How well do first-principles methods describe Cd(C2H6OS)2(SCN)2 (P-1)?

Volume. Calculations give 11.93 Å³/atom with r2SCAN+rVV10. Measurements give 12.65 Å³/atom (293 K, diffraction).